First-principles data

[RPBE] Mg2Zr2Nb3B12 (R-3m), (0001) surface: E_ads(H) from RPBE = -0.09 eV, E_ads of CH3 (RPBE) = 1.11 eV, difference in adsorption energy (H minus CH3) calculated with the RPBE functional = -1.20 eV
[RPBE] layer of Rh3Ag on the (111) face of rhodium (strain +2%, temperature 150 °C): mean d-band energy = -1.57 eV, minimum energy change for swapping with a second-layer atom = 1.10 eV, adsorption energy of CO = -1.73 eV
[DFT (r2SCAN)] NaAlSi (P4/nmm): enthalpy of formation = -0.1 eV/atom
[DFT (LDA)] YAP (yttrium orthoaluminate): density = 5.53 g cm⁻³; vs measured: density 5.35 g/cm³ (orthorhombic, single crystal, undoped)
[DFT (r2SCAN)] orthorhombic PbNi2Nd4Sb3 (Pmm2, orthorhombic) (remark: 4f levels left out): theoretical Eg = 0.0 eV
[DFT (r2SCAN)] cubic IrLaP (P2_13, cubic), (110) surface: r²SCAN adsorption energy E_ads of molecularly adsorbed CH4 = -0.20 eV, r2SCAN dissociative adsorption energy of CH4 (adjacent fragments) = -0.82 eV
[DFT (r2SCAN)] tetragonal nickel arsenide (I4/mmm, tetragonal): volume = 18 Å^3/atom; vs measured: NiAs (P63/mmc): volume 14.07 Å³/atom (diffraction)
[DFT-PBE] B2 IrHf, (211) surface: E_vac − EF = 3.8 eV
[DFT (r2SCAN)] Br|Si5|CCH at +2.1% strain with 16×10¹² holes per cm²: Stark shift of Eg = -48 meV, gate voltage = -2.16 V, SiO₂-equivalent thickness of the total gate capacitance = 1.42 nm
[DFT (r2SCAN)] triclinic CaSiSe3 (P-1, triclinic): magnetic moment per atom = 0.0 μ_B/atom
[DFT-PBE] IrSb (P63/mmc), (10-10) surface: γ_surf = 0.8 J/m²
[DFT (r2SCAN)] Li2SnO3 (C2/m): density = 5.03 g cm⁻³, cohesive energy = 4.55 eV/atom; vs measured: Li2SnO3 (β, C2/c): density 4.98 g/cm³ (single crystal, X-ray density, X-ray diffraction)
[PET-OMat, on slabs that it relaxed and DFT didn't] tetragonal UAsTe (P4/nmm, tetragonal), face: (0 0 1): ⟨γ⟩_Wulff (MLIP-only slab relaxation) = 0.40 J/m², A_hkl/A_total of the dominant {hkl} form in the Wulff construction (MLIP-only slab relaxation) = 58 %, flatness of the Wulff polyhedron from surface slabs optimised solely by an ML potential = 3.44, elongation ratio of the Wulff construction (ML-potential-relaxed slabs, no DFT relaxation) = 1, ECS sphericity from surface slabs optimised with an ML potential alone = 0.74, percentage of {001} faces in the equilibrium morphology by area, from slabs optimized solely with a machine-learning force field = 58 %
[DFT (r2SCAN)] monoclinic RhTcTa2As2 (P2_1/m, monoclinic): density = 12.83 g cm⁻³, energy relative to competing phases = 148 meV/atom, cohesive energy = 5.98 eV/atom, Fermi-level density of states = 0.30 per eV per atom
[r²SCAN+rVV10] HgCd2F6 (Immm): separation ΔE between the top valence band and the next lower band at the hole band edge = 0.18 eV, minimum energy separation to the next conduction band for states near the CBM = 4.13 eV, smallest energy separation to the next band among states near the valence band maximum = 0.07 eV
[an estimate of Eu²⁺'s light (r²SCAN+U ΔSCF and a learned potential's force constants, scaled to measurement)] orthorhombic CaBaSiO4 (Pnma, orthorhombic): predicted 5d → 4f emission energy Eem of Eu²⁺ = 2.62 eV
[DFT-PBEsol] GaSb at −1.2% strain: mixing enthalpy ΔH_mix relative to the binaries = 0.0 meV/atom
[DFT (r2SCAN)] orthorhombic GaZnRh (Pnma, orthorhombic): volume = 14 Å^3/atom
[r²SCAN+rVV10] orthorhombic TlLi2Cl3 (Immm, orthorhombic): volume = 22 Å^3/atom
[r²SCAN+rVV10] orthorhombic NiLiN (Pmma, orthorhombic): density = 4.15 g cm⁻³, cohesive energy = 3.93 eV/atom, Fermi-level density of states = 0.269 per eV per atom
[LDA (charged gate)] Br|Ge4Si2|Br at −3% strain with 8×10¹² electrons per cm²: Stark shift of Eg = 182 meV, SiO₂-equivalent thickness of the total gate capacitance = 1.64 nm
[DD-r²SCANH with spin-orbit coupling] monoclinic PoOCl2 (P2_1/m, monoclinic): theoretical Eg = 3.9 eV
[RPBE] tetragonal Ni4ZrP2 (P4_2/mnm, tetragonal), (211) surface: E_ads(H) from RPBE = -0.61 eV, E_ads of CH3 (RPBE) = 0.58 eV, difference in adsorption energy (H minus CH3) calculated with the RPBE functional = -1.19 eV
[PET-MAD] tetragonal RhThSbP (P4/nmm, tetragonal), (101) surface: machine learning force field (MLFF) energy of nondissociative N2 adsorption at MLFF-relaxed geometries = -0.58 eV